Simulation summary

Within DFT-PBEsol, the Ti2NbIn (110) surface [Fm-3m] (6.9 Å thick film) is found to have a γ_surf of 2.00 J/m2. MnBi2FeO6 [R-3] was studied in DFT-PBEsol, where its mean atomic volume equals 11.6 Å^3/atom. the YScN2 (001) surface [I41/amd] (7.0 Å thick film) was studied in DFT (LDA), where its calculated lowest direct band-gap energy E_dir equals 0.207 eV. the Ta3Mo2 (110) surface [I4/mmm] (9.1 Å thick film) was studied in DFT-PBEsol, where its γ_surf equals 2.85 J/m2. Within DFT-r2SCAN, a neutral Nb vacancy (site 2 of 3) in Nb7Rh [R-3m] (32-atom cell) is found to have an average outward movement of the atoms coordinating the defect site of -0.078 Å and a maximum host-atom displacement of 0.146 Å. Within DFT-HSE06, the OsBiSe (100) surface [P21/c] (12.0 Å thick film) is found to have a γ_surf of 1.15 J/m2. N substituting for C (site 4 of 5) in NbWSi3C5 [P3m1] (1 in 20) was studied in optB86b-vdW, where its near-Fermi-level density of states (DOS, window half-width ≈ 0.4 eV) equals 0.322 states/eV per atom. LuScMn2Ru2Si4 [C222] was studied in DFT-r2SCAN, where its ν_VRH equals 0.272, its speed of sound (longitudinal, polycrystalline) equals 6.160 km s⁻¹, its transverse elastic wave velocity in the polycrystal equals 3.450 km s⁻¹ and its θD from elastic constants equals 457.9 K. A neutral Si vacancy (site 2 of 2) in SnSi2Ge3 [P63mc] (36-atom cell) was studied in DFT-HSE06 (remark: doubtful: the moment doesn't fit the electron count, so bands are partly filled on this k-mesh), where its total magnetic moment per cell equals 0.998 μB and its largest on-site spin moment equals 0.064 μB. Within rMS-RPBEl, the Al5P2Sb3 (11-20) surface [R3m] (4.2 Å thick film) is found to have a calculated band gap Eg of 2.01 eV. The (100) surface of Mo2CoB2 [Immm] (11.0 Å film) was studied in MS-PBEl, where its near-Fermi-level density of states (DOS, window half-width ≈ 0.2 eV) equals 0.671 states/eV per atom. A neutral Ta vacancy (VTa) in KLi6TaO6 [R-3m] (56-atom supercell, referenced to the pure elements) was studied in DFT-HSE06 (remark: doubtful: it includes the strain energy of another functional's geometry), where its E_form equals 18.44 eV. Within DFT-HSE06, a S-on-O substitution (SO) (next to 1 Ca and 2 Sn) in K2CaSnO4 [P2/m] (1/16 substitution) is found to have a calculated largest gap near EF of 3.524 eV and a calculated E_LUMO − E_HOMO of 3.524 eV. Within DFT-HSE06, Ag4Al3 [C2/m] is found to have a near-Fermi-level density of states (DOS, window half-width ≈ 0.2 eV) of 0.253 states/eV per atom. Within r²SCAN+rVV10, a neutral interstitial H atom (H_i) in barium indium oxide [Pmm2] (36 atoms/cell) is found to have a total magnetic moment per cell of 1 μB and a largest on-site spin moment of 0.150 μB. Ca5Zn2Al [Fmmm] was studied in optB88-vdW, where its near-Fermi-level density of states (DOS, window half-width ≈ 0.4 eV) equals 0.865 states/eV per atom. BaCaZn [I4mm] was studied in PET-OMAD-S (machine-learned potential), where its bulk modulus equals 19 GPa. Within DFT-r2SCAN, the (110) surface of CoFe [Pm-3m] (5.9 Å film) is found to have a net magnetic moment μ of 2.36 Bohr magnetons per atom. Within DFT-r2SCAN, the FeCo5Ni2 (100) surface [I4/mmm] (8.7 Å thick film) is found to have a γ_surf of 2.43 J/m2. Within HSE06+D3(BJ), In2Al2SSe3 [Pm] is found to have a calculated band gap Eg of 1.74 eV. Nb4ZnSnC2 [P-6m2] was studied in N12 (remark: doubtful: it includes the strain energy of another functional's geometry), where its ΔEf equals -0.51 eV/atom. Within mBEEF, the La5SnTe4 (100) surface [I4/m] (10.2 Å thick film) is found to have a vacuum work function of 2.92 eV. Within DFT-PBEsol, the (001) surface of YCrO3 [Pnma] (5.2 Å film) (remark: not the ground state) is found to have a γ_surf of 1.60 J/m2. A neutral Se vacancy (site 1 of 5) in Zr2Sn3S5Se5 [P3m1] (45-atom cell) was studied in HSE06+D3(BJ), where its calculated largest gap near EF equals 0.923 eV and its calculated E_LUMO − E_HOMO equals 0.923 eV. Within DFT-HSE06, Bi2SiO5 [Cmc21] is found to have a cell length a of 15.31 Å, a lattice parameter b of 5.488 Å and a unit-cell parameter c of 5.361 Å. Experimentally, it has a = 15.19, c = 5.314 Å (on the paper's own axes). Within DFT-r2SCAN, Sr2RuCoSi2 [P-4m2] is found to have a mean atomic volume of 24.3 Å^3/atom. Ba3ZnN2O [P4/mmm] was studied in r²SCAN+SOC, where its calculated lowest direct band-gap energy E_dir equals 0.588 eV. Within SOGGA, Br substituting for Te in Cs2NaLiTe2 [P-4m2] (1 in 8) is found to have a substitution energy E_sub of 0.27 eV. Within SevenNet-l3i5 (machine-learned potential), a P-on-O substitution (PO) (next to 4 Gd) in gadolinium titanate pyrochlore (1/28 substitution) is found to have a substitution energy E_sub of 7.65 eV. the CsPbTlCl6 (11-20) surface [P312] (7.2 Å thick film) was studied in DFT-HSE06, where its calculated lowest direct band-gap energy E_dir equals 3.661 eV. Within MACE-MPA-0+D3(BJ) (machine-learned potential), the Al2PSb (11-20) surface [R3m] (10.3 Å thick film) is found to have a γ_surf of 0.74 J/m2. Within DFT-PBEsol, the La2Rh (11-20) surface [R-3m] (4.2 Å thick film) is found to have a vacuum work function of 2.90 eV.